NaTiON (space group Pmmn)
functional: r2SCAN
electron effective mass m*: 0.33 m0

rubidium triborate (space group C2)
functional: r2SCAN
enthalpy of formation: -2.55 eV/atom

Ni3CdInS2 (space group R-3m)
functional: PBEsol
intrinsic resistivity at 300 K: 18.2 μΩ-cm

RbInW2O8 (space group P-3m1)
functional: HSE06
calculated minimum direct band gap: 6.43 eV
crystal density: 4.94 g/cm^3
energy relative to the most stable decomposition products: -26 meV atom⁻¹

MgCu2Al (space group Fm-3m), wavelength: 250, thickness: 10
functional: PBEsol, for the best-conducting or the mean polarisation
remark: above a zero of ε1 at 1.47 eV that is too damped to count
Epl of the lowest plasmon mode (best-conducting or average polarization): 14.41 eV

thallium tellurite (space group Cm)
functional: r²SCAN+rVV10
crystal density: 7.79 g/cm^3
cohesive energy Ec: 3.62 eV/atom

KAl(CN2)2 (space group I-42d)
functional: HSE06
calculated bandgap: 6.09 eV

Rh2IrPt4Cu2 (space group C2/m)
functional: r²SCAN+rVV10
mean atomic volume: 14.0 Å3/atom

CsI3Br (space group P-6m2)
functional: r²SCAN+rVV10
enthalpy of formation: -0.74 eV/atom

1T-zirconium(IV) sulfide (space group P-3m1)
functional: G0W0 from r²SCAN
minimum direct G0W0 band gap (r2SCAN starting point): 2.62 eV
energy of the minimum direct gap above Eg in r²SCAN-based G₀W₀: 0.67 eV

NaHfF5 (space group Cmcm)
functional: r2SCAN
magnetization M: 0.00 μB per atom

HgKr3 (space group P63/mmc)
functional: the Bethe-Salpeter equation (on r²SCAN's bands)
BSE-calculated electron–hole binding energy of the lowest-lying spin-singlet exciton: 1.655 eV
energy separation from S1 to the first bright excitonic state: 0.000 meV
energy of the lowest singlet exciton relative to the lowest triplet: 1480.4 meV

Cs3RbO2 (space group R-3m)
functional: r²SCAN+rVV10
crystal density: 4.60 g/cm^3
energy relative to the most stable decomposition products: 16 meV atom⁻¹
cohesive energy Ec: 2.64 eV/atom

K3PtH6 (space group P-3m1)
functional: HSE06
magnetization M: 0.00 μB per atom

HgPO3Br (space group P21)
functional: r²SCAN+rVV10
maximum zone-center phonon frequency without the nonanalytic correction: 1243 cm^-1
phonon frequency ω of the strongest Raman-active mode with 120 < ω < 400 cm⁻¹: 224 cm^-1
Raman efficiency of the most intense line between 120 and 400 cm⁻¹: 484.1 10⁻⁹ per cm and steradian
total Raman dS/dΩ (non-LO modes, 120–400 cm⁻¹): 746.3 10⁻⁹ per cm and steradian
area of the dominant Raman band in the 120–400 cm⁻¹ window normalised to the whole-spectrum area: 30 %

CdZn(SCN)4 (space group C2)
functional: HSE06, on the structure from r²SCAN
electronic contribution to the relative permittivity at the HSE06 level: 2.25

Li3CuZn5 (space group P-3m1)
functional: r2SCAN
crystal density: 5.08 g/cm^3
energy relative to the most stable decomposition products: 24 meV atom⁻¹
cohesive energy Ec: 1.95 eV/atom
DOS at the Fermi level: 0.37 per eV per atom

Rb2PtC2 (space group P-3m1)
functional: r2SCAN
enthalpy of formation: -0.16 eV/atom

LiScSe2 (space group P4/mmm)
functional: r2SCAN
mean atomic volume: 20.1 Å3/atom

ErPO4 (space group Cmcm)
functional: PBEsol, at 300 K with vibrations
mean atomic volume at T = 300 K from the PBEsol functional with lattice vibrations: 11.79 Å3/atom
experiment: ErPO4 (I41/amd): volume 11.73 Å³/atom (diffraction)

sanmartinite (zinc tungstate)
functional: HSE06
magnetization M: 0.00 μB per atom

cadmium tetraphosphide (space group P21/c), temperature: 300
functional: r²SCAN+rVV10
κL along the highest-κ direction at 300 K (r2SCAN, BTE): 1.53 W m-1 K-1
isotope-pure κph at T = 300 K, averaged over directions (BTE, r2SCAN): 1.23 W m-1 K-1
four-phonon scattering fraction for heat-carrying modes at 300 K from the Boltzmann transport equation with r2SCAN: 22 %
r2SCAN BTE mean free path Λ50 at 50% thermal conductivity accumulation at 300 K: 3.2 nm

K2CaRhSi (space group P4/nmm), compare: mixture
functional: RPBE against the same mixture
RPBE energy relative to the mixture of competing phases: 58 meV atom⁻¹

Na3Sc(BO3)2 (space group P-3)
functional: r2SCAN
high-frequency dielectric constant: 2.76
wavenumber of the softest optical phonon: 105 cm^-1
wavenumber of the highest vibrational mode at the Brillouin zone center with TO–LO splitting: 1390 cm^-1
dielectric factor 1/ε∞ − 1/ε0 in the Fröhlich coupling: 0.250

In2O2(CN2) (space group P-3m1)
functional: HSE06
calculated bandgap: 3.32 eV

dirubidium oxide (space group P-3m1)
functional: r²SCAN, averaged at 300 K
mean hole effective mass mh*: 7.05 m0

NaCu2Se2 (space group P42/m)
functional: r2SCAN
enthalpy of formation: -0.53 eV/atom

BiSiF6 (space group R32)
functional: r²SCAN+rVV10
crystal density: 6.19 g/cm^3
energy relative to the most stable decomposition products: 194 meV atom⁻¹
cohesive energy Ec: 4.41 eV/atom

ordered ZrBr0.5Cl0.5 (space group R3m)
functional: r²SCAN+rVV10
mean atomic volume: 23.8 Å3/atom

NiZrN (space group P4/nmm)
functional: r2SCAN
calculated bandgap: 0.00 eV

gallium(II) selenide (space group P-6m2)
functional: HSE06
calculated bandgap: 2.22 eV
experiment: band gap 2.03 eV (300 K, quoted from Bube 1960)

Li3ScSb2 (space group P-3m1)
functional: r2SCAN
calculated bandgap: 0.00 eV